First-principles data

Mn3Pt (space group P6_3/mmc, no. 194) by r²SCAN (remark: doubtful: a missing or small moment may come from starting with too little spin, or none) → mean atomic volume 12 Å³ per atom; vs expt.: Mn3Pt (Pm-3m): volume 14.08 Å³/atom (diffraction)
BaYF5 (space group P4/mmm) by HISS → theoretical Eg^dir 9.820 eV
Mg2C3 (space group Pnnm) by r²SCAN+D3(BJ)-ATM → formation enthalpy 0.0 eV atom⁻¹; vs expt.: formation enthalpy 79.5 kJ/mol, or 0.165 eV/atom (298 K)
Y2Ni2Cu (space group Immm) by HSEsol → theoretical band gap 0.0 eV
In2Te (space group P-3m1) by HSE06 (remark: doubtful: it includes the strain energy of another functional's geometry) → formation enthalpy -0.2 eV atom⁻¹; vs expt.: In2Te (phase not stated): formation enthalpy -19 kcal/mol, or -0.275 eV/atom (298 K)
V3Ta2NbC6 (space group P-3m1) by PBEsol → formation enthalpy -0.6 eV atom⁻¹
Mo2InGaO6 (space group Pm, no. 6) by PBEsol+DMFT → largest screened d-shell local moment in the paramagnetic phase 1.839 Bohr magnetons, maximum short-time (τ = 0) d-shell moment 2.242 Bohr magnetons
ordered Ba0.5Sr0.5Au2 (space group Immm, no. 71) by MACE-MPA-0 (machine-learned potential) → bulk modulus K 44 GPa
LuHCl (space group R-3m, no. 166) by rVV10 → theoretical band gap 0.0 eV
YZrIr2Ga (space group F222) by r²SCAN → a-axis lattice constant 5.753 Å, lattice constant b 5.755 Å, lattice parameter c 11.92 Å, ρ_calc 10.67 g/cc, mean nearest-neighbor separation 2.718 Å, average bond length from Ga to its 8 closest atoms 2.763 Å
ZrTiPd (space group P4/nmm) by HSE06 → mean atomic volume 18 Å³ per atom
ordered AlP0.2Sb0.8 (space group R3m, no. 160) by PET-OMAD-S (machine-learned potential) → polycrystalline shear modulus in the Voigt-Reuss-Hill approximation 28.33 GPa, E_VRH 72.48 GPa, elastic constant C11 96.20 GPa, elastic constant C12 35.02 GPa, elastic constant C13 30.52 GPa, elastic constant C33 108.0 GPa
SrAlGaB2O7 (space group R3, no. 146), biaxial ε∥ = -3%, (0001) plane by r²SCAN+D3(BJ) → theoretical band gap 4.9 eV
ScMnCo4 (space group F-43m), on the lattice of YMnCo4 by HSE06 → theoretical band gap 0.0 eV
ZnMg (space group R-3m) by BEEF-vdW → mean atomic volume 20 Å³ per atom
MgHg2Zn3S6 (space group P3m1, no. 156), pressure: 1.5 GPa by HSE06 → mean atomic volume 22 Å³ per atom